formula  space group  case  experiment  method  remark  result
hexagonal antiperovskite LiBa3N  -  indium atom occupying a lithium lattice site (InLi), substitution level 1/6  -  r²SCAN  -  density of electronic states g(E) within roughly 0.4 eV on either side of the Fermi level 0.715 states/eV per atom
ε-Fe(0001)  -  21.1 Å thin film  Fe (δ, Im-3m): mean surface energy 1.91 J/m² (at melting point, in argon, zero creep)  DFT-LDA  doubtful: it includes the strain energy of another functional's geometry  surface energy per unit area 3.56 J/m^2
Sc6B2TlSn  Fm-3m  -  -  GGA-PBEsol  doubtful: differences from other cells or methods may come from unequal k-meshes, smearings or other settings  highest Γ-point phonon frequency of the simulation cell 550.9 1/cm
rock-salt YSb  Fm-3m  neutral Y vacancy, 32-atom cell  -  vdW-DF2  -  density of electronic states g(E) within roughly 0.4 eV on either side of the Fermi level 0.282 states/eV per atom
SnZnS2  -  2D slab  -  HSE06@PBE  doubtful  electron affinity 4.14 eV
Ni2MnGa  #139  -  Ni2MnGa (L2_1, Fm-3m): ordered moment 3.86 μB (for Mn)  GGA-PBEsol  -  density of electronic states g(E) within roughly 0.2 eV on either side of the Fermi level 0.451 states/eV per atom; mean magnitude of the group velocity on the Fermi surface 4.438 10⁵ m/s; spin polarization around the Fermi energy 7.21 %; largest local spin magnetic moment μ_spin 3.117 μB
SiO2  #20  -  volume 15.08 Å³/atom (diffraction)  SevenNet-l3i5 (machine-learned potential)  -  cell volume per atom 15.8 Å^3/atom
FeRu  #227  -  -  optB88-vdW  not the ground state  cell volume per atom 12.8 Å^3/atom